Simulation summary

C15 ZrMo2 (space group Fd-3m, no. 227) was studied in DFT-PBE, where its cell volume per atom equals 18.3 Å³ per atom. Measurements on ZrMo2 (Fd-3m) find a volume of 18.15 Å³/atom (diffraction).
TaVN2 (space group P-6m2) (at 6 GPa) was studied in DFT-PBEsol, where its cell volume per atom equals 9.4 Å³ per atom.
Within SevenNet-l3i5 (machine-learned potential), HgZnS2 (space group Cm, no. 8) (-1.5% biaxial strain in the (010) plane) is found to have a cell volume per atom of 23.2 Å³ per atom.
Zn5SSe3Te (space group Imm2, no. 44) (+3% biaxial strain in the (001) plane) was studied in DFT-PBEsol, where its cell volume per atom equals 23.3 Å³ per atom.
ZrTiSiN (space group R3m, no. 160) was studied in WC, where its cell volume per atom equals 13.9 Å³ per atom.
zinc-blende CuCl (space group F-43m, no. 216) (+0.75% biaxial strain in the (110) plane) was studied in DFT-PBEsol, where its cell volume per atom equals 19.0 Å³ per atom. Measurements on unstrained CuCl (F-43m) find a volume of 19.90 Å³/atom (diffraction).
Within MACE-MPA-0 (machine-learned potential), LiNbO3 (space group P4mm, no. 99) is found to have a cell volume per atom of 13.4 Å³ per atom. As measured, LiNbO3 (R3c) has a volume of 10.63 Å³/atom (293 K, diffraction).
HgCdTe2 (space group R3m, no. 160) was studied in MACE-MPA-0 (machine-learned potential), where its cell volume per atom equals 36.9 Å³ per atom.
Within DFT-PBEsol, In2YAlN4 (space group P1, no. 1) (remark: doubtful: it relaxed to a cell whose proportions differ from the given one's by over 8%) is found to have a cell volume per atom of 14.6 Å³ per atom.
Within DFT-PBE, InGa2AlO6 (space group R3, no. 146) (R3 order with 42% unlike pairs) is found to have a cell volume per atom of 10.4 Å³ per atom.
Cs4Au6S5 (space group P31m) (+0.5% uniaxial strain along [0001]) was studied in DFT (r2SCAN), where its cell volume per atom equals 33.5 Å³ per atom. Experiment gives unstrained Cs4Au6S5 (P31m) a volume of 32.04 Å³/atom (diffraction).
1T-HfSe2 (-1.6% uniaxial strain along [11-20]) was studied in PBE+D3(BJ), where its cell volume per atom equals 23.9 Å³ per atom.
Nd2NiO4 (space group I4/mmm) was studied in SevenNet-0 (machine-learned potential), where its cell volume per atom equals 13.8 Å³ per atom. As measured, it has a volume of 12.96 Å³/atom (diffraction).
Within SevenNet-l3i5 (machine-learned potential), HfZr3O8 (space group C2/m, no. 12) is found to have a cell volume per atom of 11.3 Å³ per atom.
CrAl3 (space group Pm-3m, no. 221) was studied in DFT-PBE, where its cell volume per atom equals 14.8 Å³ per atom.
Within DFT-PBE, Pb2SnTiO6 (space group P4/mmm, no. 123) is found to have a cell volume per atom of 13.2 Å³ per atom.
Within PET-OMat-S (machine-learned potential), Mg2Zn3O5 (space group R3m) (+2.4% biaxial strain in the (0001) plane) is found to have a cell volume per atom of 12.7 Å³ per atom.
Within DFT-PBEsol, Ga3AlO6 (space group R3) (+0.8% biaxial strain in the (0001) plane) is found to have a cell volume per atom of 9.5 Å³ per atom.
Within PET-OMat-S (machine-learned potential), Li2InBi (space group Fm-3m, no. 225) (at 2 GPa) is found to have a cell volume per atom of 21.1 Å³ per atom.
ZrTaTi2Si4 (space group Cmmm, no. 65) (-1.5% biaxial strain in the (001) plane) was studied in DFT-PBEsol, where its cell volume per atom equals 15.2 Å³ per atom.
Within DFT-PBEsol, brookite (TiO2) is found to have a cell volume per atom of 10.6 Å³ per atom. In experiments on TiO2 (Pbca), the volume is 10.72 Å³/atom (diffraction).
Nb2CGe (space group R-3m) was studied in DFT-PBE, where its cell volume per atom equals 14.7 Å³ per atom.
Within PW91, Sr2TiNbO6 (space group P4/mmm, no. 123) is found to have a cell volume per atom of 12.8 Å³ per atom.
ZrNiGe2Si2 (space group C2, no. 5) was studied in DFT-PBEsol, where its cell volume per atom equals 15.4 Å³ per atom.